Formula, Symmetry, System, lab value, Theory, Result
monoclinic Ag2O6PV, C2/m, under 6 GPa, -, DD-RSH-CAM+SOC, calculated band-gap energy 4.43 eV
orthorhombic O2Pb, Pnnm, under 3 GPa, O2Pb (P42/mnm) at ambient pressure: volume = 13.88 Å³/atom (diffraction), r²SCAN, average volume per atom 13.9 Å³/atom
monoclinic BaCa3O5Sr, Cm, -, -, r²SCAN, average volume per atom 15.9 Å³/atom
pyrite-type O2Zn, -, -0.5% equibiaxial strain in (110), -, r²SCAN, E(ε) − E(0) 0.414 meV atom⁻¹; mean in-plane normal stress in the tension-positive convention -1.380 GPa
trigonal C2GeZr, P3m1, -, -, GGA-PBEsol, average volume per atom 14.1 Å³/atom
trigonal AlSnTe3, P-31m, -, -, LDA, ΔH_f -0.23 eV/atom
monoclinic CaLiS3Sc, C2/m, -, -, r²SCAN, mean distance between the scandium site and the 6 closest atoms 2.590 Å
cubic RhZr3, Pm-3n, -, -, AM05, density of states N(E) averaged over approximately E_F ± 0.2 eV 1.254 states/eV per atom
rhombohedral As2B5Bi2Sb, R3m, -, -, HSE06, calculated band-gap energy 0.95 eV
rhombohedral Bi2LaY, R-3m, +0.5% equibiaxial strain in (10-10), -, MACE-MPA-0 (machine-learned potential), E(ε) − E(0) 0.458 meV atom⁻¹; mean in-plane normal stress in the tension-positive convention 0.423 GPa
rhombohedral S2Se2Sn5Te, R3m, -, -, PET-OMat-S (machine-learned potential), lowest Γ-point phonon frequency excluding acoustic modes (imaginary reported as negative) 27.59 1/cm
orthorhombic Mo2NbPtSe8, Pmm2, -, -, r2SCAN+D3(BJ), ΔH_f -0.55 eV/atom
CaZnP, C2/m, "+3% uniaxial strain along [010], other dimensions held", -, GGA-PBEsol, E(ε) − E(0) 5.934 meV atom⁻¹; uniaxial normal stress (compression negative) 2.969 GPa
monoclinic HfO3Sn, P2_1/m, -, -, TPSS, conduction-band effective mass 1.11 m_e
triclinic AuS2Sb, P-1, -, -, GGA-PBEsol, harmonic average of the effective mass of holes over crystal directions 0.398 m_e; shear modulus (VRH average) 9.55 GPa; Hill-averaged Young's modulus 24.67 GPa; Poisson's ratio (Voigt–Reuss–Hill average) 0.292; isotropic aggregate V_P 2.274 km s⁻¹; transverse sound velocity v_t of the polycrystalline aggregate 1.232 km s⁻¹
orthorhombic O2Te, Fdd2, +2% equibiaxial strain in (001), "unstrained O2Te (α, P41212): optical gap = 3.75 eV", PBE0, calculated band-gap energy 4.91 eV